| Crystal | Symmetry | System | Functional | Remark | Result | expt. |
|---|---|---|---|---|---|---|
| YZn2Tl | Cmcm | - | GGA-PBEsol | - | electronic DOS in a window of about ±0.2 eV centered on the Fermi energy 0.364 states/eV per atom | - |
| InFeIr2 | Fm-3m, #225 | - | SOGGA | without LO-TO splitting | maximum zone-center phonon frequency (no LO-TO splitting) 212 cm⁻¹ | - |
| PuAsTe | P4/nmm | - | SevenNet-l3i5 (machine-learned potential) | doubtful: it relaxed to a cell whose proportions differ from the given one's by over 8% | cell volume per atom 26.5 Å³/atom | - |
| Ta2W3CrN6 | C2/m, #12 | - | DFT-LDA | doubtful: it includes the strain energy of another functional's geometry | formation energy per atom -1.13 eV per atom | - |
| Ru3Ir2Ni2 | R-3m, #166 | - | GGA-PBEsol | - | cell volume per atom 12.9 Å³/atom | - |
| K2MgBr2Cl2 | I4/mmm | - | HSE | - | calculated band gap 5.57 eV | - |
| TaTiAl10 | R-3, #148 | biaxially strained by -1.5% in the (11-20) plane, cell otherwise fixed | r²SCAN | - | average nearest-neighbour interatomic distance 2.705 Å; distance from tantalum to the closest atom in its first coordination shell 2.729 Å; d_max from Ta to its first coordination shell 2.871 Å | - |
| YGaCl6 | R-3 | on the lattice of BiGaCl6 | GLLB-SC | - | conduction-band effective mass 0.99 mₑ | - |
| CdNiOS | P4/nmm, #129 | - | PBEsol+DMFT | - | largest local d moment surviving at long times in the paramagnet 1.715 μB; max. d-shell μ_inst 1.787 μB | - |
| CaMnSb2 | P4/nmm, #129 | - | r²SCAN | - | lattice parameter along the a axis 4.335 Å; unit cell dimension c 11.12 Å; theoretical density 5.379 g/cc; average nearest-neighbour interatomic distance 2.971 Å; distance from antimony to the closest atom in its first coordination shell 2.754 Å; d_max from Sb to its first coordination shell 3.308 Å | CaMnSb2 (SrZnSb2 type, Pnma): density 5.43 g/cm³ (single crystal, X-ray density, X-ray diffraction) |
| CoNiB | Aem2, #39 | - | GGA-PBEsol | - | cell volume per atom 8.4 Å³/atom | - |
| Nb2Co7 | C2/m, #12 | 10 GPa | GGA-PBEsol | - | lattice parameter along the a axis 4.458 Å; cell length b 7.849 Å; unit cell dimension c 5.976 Å; theoretical density 9.896 g/cc; average nearest-neighbour interatomic distance 2.339 Å; distance from niobium to the closest atom in its first coordination shell 2.604 Å | Nb2Co7 (C2/m): a = 4.587, b = 8.151, c = 6.222 Å (synchrotron powder X-ray diffraction, on the paper's own axes) |
| VPd3 | Pm-3m | spins parallel | r²SCAN | - | electronic DOS in a window of about ±0.4 eV centered on the Fermi energy 0.929 states/eV per atom; spin polarization around the Fermi energy 50.14 %; max. atomic spin moment ms 1.619 μB | - |
| C12H8Br2AuN4 | P-1 | - | r²SCAN | doubtful: a missing or small moment may come from starting with too little spin, or none | calculated band gap 0.00 eV | - |
| monoclinic aluminum niobate | - | - | r²SCAN | doubtful | reciprocal of the direction-averaged inverse hole effective mass 2.954 mₑ | - |
| 3R-Lu2CCl2 | - | - | B1WC | - | calculated band gap 1.84 eV | - |